ordered Sc0.5In0.5N in Pmmn was studied in PBE, where its atomic volume equals 12 Å^3/atom.

Within PBEsol, CrGa4 in Im-3m is found to have an atomic volume of 17 Å^3/atom.

Hg2Sb2Te5 in P3m1 (P3m1 ordering, 29% unlike pairs) was studied in PET-MAD-S 1.6 (machine-learned potential), where its atomic volume equals 31 Å^3/atom.

Within rSCAN, In2AsP in P-4m2 is found to have an atomic volume of 27 Å^3/atom.

Within PBE, MgCdZn2O4 in P3m1 (-1.5% biaxial strain in the (0001) plane) is found to have an atomic volume of 13 Å^3/atom.

Cd2SeTe in P-4m2 (+2% biaxial strain in the (001) plane) was studied in Stillinger-Weber (force field), where its atomic volume equals 31 Å^3/atom.

Within SevenNet-0 (machine-learned potential), GeSnSi2O8 in P3 is found to have an atomic volume of 19 Å^3/atom.

Within PBE+U, RbKCrO3 in Cmce is found to have an atomic volume of 19 Å^3/atom.

AlGaMgSe4 in R3m was studied in MACE-MPA-0 (machine-learned potential), where its atomic volume equals 25 Å^3/atom.

AgCu5Sn2 in Pm was studied in PET-MAD-S 1.6 (machine-learned potential), where its atomic volume equals 15 Å^3/atom.

Within EAM (force field), NiCu in I4_1/amd is found to have an atomic volume of 11 Å^3/atom.

Within PET-OMAD-S (machine-learned potential), BaSrScNbO6 in P4/nmm is found to have an atomic volume of 13 Å^3/atom.

Within PBEsol, Na4VSiF12 in R-3m is found to have an atomic volume of 12 Å^3/atom.

ilmenite-type ZnTiO3 in R-3 (biaxial ε∥ = +2.4%, (11-20) plane) was studied in MACE-MPA-0 (machine-learned potential), where its atomic volume equals 11 Å^3/atom.

ScInS2Te in Imm2 was studied in PET-OMAD-S (machine-learned potential), where its atomic volume equals 31 Å^3/atom.

Within SevenNet-l3i5 (machine-learned potential), SnGe3Si8 in P3m1 (uniaxially strained by +1% along [0001]) is found to have an atomic volume of 22 Å^3/atom.

Within MEAM (force field), CoNi3Al4 in Im-3m (+0.5% biaxial strain in the (001) plane) is found to have an atomic volume of 12 Å^3/atom.

Fe in Fm-3m was studied in LDA (remark: doubtful), where its atomic volume equals 10 Å^3/atom. In the lab, it shows a volume of 11.58 Å³/atom (diffraction).

Within PBE, In2GaAl3N6 in Cm is found to have an atomic volume of 12 Å^3/atom.

ordered Sb2Se1.5Te1.5 in Cm was studied in PBE+D3(BJ), where its atomic volume equals 29 Å^3/atom.

ZrCoP in F-43m was studied in PBE, where its atomic volume equals 15 Å^3/atom.

Within CHGNet 0.3.0 (machine-learned potential), MgZn5Se6 in P3m1 (-0.8% biaxial strain in the (10-10) plane) is found to have an atomic volume of 24 Å^3/atom.

Within PET-OMat-S (machine-learned potential), La2ScAlO6 in P4/mmm (at 3 GPa) is found to have an atomic volume of 12 Å^3/atom.

Within PBE+D3(BJ), Au2AgSn in P-6m2 is found to have an atomic volume of 22 Å^3/atom.

Within PBEsol, ordered Ga0.375Al0.625N in Cm (biaxial ε∥ = -0.5%, (001) plane) is found to have an atomic volume of 11 Å^3/atom.

Bi2Te2S in R3m was studied in RPBE+D3, where its atomic volume equals 32 Å^3/atom. Experiment gives Bi2Te2S (R-3m) a volume of 32.48 Å³/atom (diffraction).

PbZnSiS4 in R3m (at p = 6 GPa) was studied in PBE+D3(BJ), where its atomic volume equals 19 Å^3/atom.

Mo2NbW2C5 in R-3m (at p = 10 GPa) was studied in PBE+rVV10L, where its atomic volume equals 10 Å^3/atom.

Within PBE, BaAl2ZrO6 in I-42m is found to have an atomic volume of 11 Å^3/atom.

In3GaP2As2 in Pmm2 was studied in LDA, where its atomic volume equals 25 Å^3/atom.

SnPtS3Se in P3m1 (biaxial ε∥ = +0.8%, (0001) plane) was studied in optB88-vdW, where its atomic volume equals 23 Å^3/atom.

Within PBE+D3(BJ), WMo3S7Te in P3m1 (biaxial ε∥ = -2%, (0001) plane) is found to have an atomic volume of 17 Å^3/atom.